{"formula": "corundum-type Mg₄Nb₂O₉", "xc": "HSE06", "computed minimum vertical gap between the valence and conduction bands [eV]": 5.27}
{"formula": "ThPt", "sg": "Pm-3m, #221", "xc": "r2SCAN", "magnetic moment [Bohr magnetons per atom]": 0.0}
{"formula": "calcium metaplumbate", "sg": "Cmcm, #63", "case": "temperature: 300", "xc": "Boltzmann equation in PET-MAD, on a structure that the potential relaxed and DFT didn't", "average lattice thermal conductivity at room temperature from the Boltzmann transport equation with a machine-learned potential [W/mK]": 6.36, "largest eigenvalue of the κ_l tensor at room temperature (MLIP + BTE) [W/mK]": 9.75, "lattice thermal conductivity along the least conductive direction at room temperature (BTE, machine-learned potential) [W/mK]": 3.72, "anisotropy factor κ_lat(max)/κ_lat(min) at room temperature from the BTE with MLIP force constants": 2.62, "orientation-averaged phonon thermal conductivity at room temperature excluding phonon-isotope scattering (BTE with MLIP force constants) [W/mK]": 6.38, "avg. phonon linewidth/frequency (300 K, BTE, ML potential) [%]": 2.8}
{"formula": "NaCl-type yttrium arsenide", "xc": "PBEsol, Reuss's bound at 300 K", "PBEsol Reuss bulk modulus K_R at room temperature [GPa]": 80}
{"formula": "KGaSe₂", "sg": "I4/mcm, #140", "xc": "r2SCAN+rVV10", "magnetic moment [Bohr magnetons per atom]": 0.0}
{"formula": "SrZnF4", "sg": "Cmc21", "xc": "HSE06", "computed E_gap [eV]": 6.9}
{"formula": "K₂Li₂Be₃F₁₀", "sg": "Fdd2, #43", "xc": "r2SCAN, of the electrons alone, at long wavelengths", "Δn": 0.005, "refractive index n": 1.339}
{"formula": "ZrVSi", "sg": "P4/nmm, #129", "xc": "r2SCAN", "density [g/cm^3]": 5.78, "ΔE vs. competing phases [meV atom⁻¹]": -68, "cohesive energy [eV/atom]": 5.82, "density of states at the Fermi level [per eV per atom]": 0.42}
{"formula": "K₂BaBr₄", "sg": "I-42d, #122", "xc": "r2SCAN+rVV10", "remark": "without LO-TO splitting", "top zone-centre optical mode [cm⁻¹]": 141}
{"formula": "PdCdSb", "sg": "F-43m", "xc": "r2SCAN", "E_form [eV/atom]": -0.4}
{"formula": "LuIn₈P₉S₃₆", "sg": "I-4, #82", "xc": "r2SCAN+rVV10", "magnetic moment [Bohr magnetons per atom]": 0.0}
{"formula": "γ-copper(I) iodide", "xc": "r2SCAN", "magnetic moment [Bohr magnetons per atom]": 0.0}
{"formula": "La₂AsO₄(N₃)", "sg": "C2/m, #12", "xc": "r2SCAN+rVV10", "density [g/cm^3]": 4.51, "ΔE vs. competing phases [meV atom⁻¹]": 109, "cohesive energy [eV/atom]": 5.79}
{"formula": "LiZn₂BO₄", "sg": "Pmn2₁, #31", "xc": "HSE06", "computed E_gap [eV]": 4.9}
{"formula": "Li2ThCl6", "sg": "C2/m", "xc": "r2SCAN+rVV10", "magnetic moment [Bohr magnetons per atom]": 0.0}
{"formula": "Ag₅VS₄Cl₂", "sg": "Amm2, #38", "xc": "r2SCAN+rVV10", "CBM effective mass [m_e]": 0.54}
{"formula": "Hg3O2Cl2", "sg": "I213", "lab value": "Hg3O2Cl2 (P21/c): volume = 19.60 Å³/atom (diffraction)", "xc": "r2SCAN", "volume per atom [Å³ per atom]": 23}
{"formula": "KLiSe", "sg": "P4/nmm, #129", "case": "carriers: electrons", "xc": "a thermal average over PBEsol's bands (fitted to HSE06's)", "n-type conductivity effective mass from HSE06 bands [m_e]": 0.301}
{"formula": "AgSn₆As₂P", "sg": "R-3m, #166", "xc": "r2SCAN, for the best-conducting or the mean polarisation", "lowest plasmon resonance energy (max-conductivity or avg. polarization) [eV]": 15.31}
{"formula": "PdSbPo", "sg": "P2₁3, #198", "xc": "r2SCAN", "density [g/cm^3]": 9.57, "ΔE vs. competing phases [meV atom⁻¹]": 8, "cohesive energy [eV/atom]": 3.23, "density of states at the Fermi level [per eV per atom]": 0.42}
{"formula": "AlAsCl₈", "sg": "F-43m, #216", "xc": "r2SCAN+D4", "magnetic moment [Bohr magnetons per atom]": 0.0}
{"formula": "KLiGaH5", "sg": "R3", "xc": "PBE", "magnetic moment [Bohr magnetons per atom]": 0.0}
{"formula": "CsAg₃S₂", "sg": "C2/m, #12", "xc": "HSE06", "computed E_gap [eV]": 1.3}
{"formula": "aluminum oxyhydroxide", "sg": "R3m, #160", "lab value": "AlO(OH) (Pnma): volume = 7.37 Å³/atom (diffraction)", "xc": "r2SCAN+rVV10", "volume per atom [Å³ per atom]": 8}
{"formula": "GaGeO₂(PO₄)", "sg": "P1, #1", "xc": "r2SCAN+rVV10", "volume per atom [Å³ per atom]": 13}
{"formula": "CaPdPb", "sg": "P-62m, #189", "xc": "r2SCAN", "density [g/cm^3]": 8.39, "ΔE vs. competing phases [meV atom⁻¹]": 7, "cohesive energy [eV/atom]": 3.69, "density of states at the Fermi level [per eV per atom]": 0.44}
{"formula": "Ta₄Cu₃", "sg": "P6/mmm, #191", "xc": "r2SCAN", "E_form [eV/atom]": 0.0}
{"formula": "In2S3", "sg": "Fddd", "lab value": "In2S3 (β, I41/amd): static permittivity = 13.5 (300 K, n-type)", "xc": "r2SCAN+rVV10", "static relative permittivity": 22}
{"formula": "MgCN2", "sg": "R-3m", "xc": "a calculation of effective masses (r2SCAN on HSE06's structure, without spin-orbit coupling)", "average hole effective mass [m_e]": 1.59, "electron effective mass for density of states calculations [m_e]": 2.22, "electron effective mass in the lightest direction [m_e]": 0.76, "maximum directional electron effective mass [m_e]": 1.08, "interband spacing to the next-higher band at the electron band edge [eV]": 3.38, "DOS effective mass m_d* for holes [m_e]": 3.29}
{"formula": "Cd₂SbI", "sg": "R-3m, #166", "xc": "r2SCAN+rVV10", "density [g/cm^3]": 6.67, "ΔE vs. competing phases [meV atom⁻¹]": 102, "cohesive energy [eV/atom]": 1.94, "density of states at the Fermi level [per eV per atom]": 0.25}
{"formula": "KLiBe2F6", "sg": "I41/a", "xc": "r2SCAN+rVV10", "E_form [eV/atom]": -3.4}
{"formula": "Rb₆HgS₄", "sg": "P6₃mc, #186", "xc": "r2SCAN, of the electrons alone, at long wavelengths", "Δn": 0.017, "refractive index n": 1.905}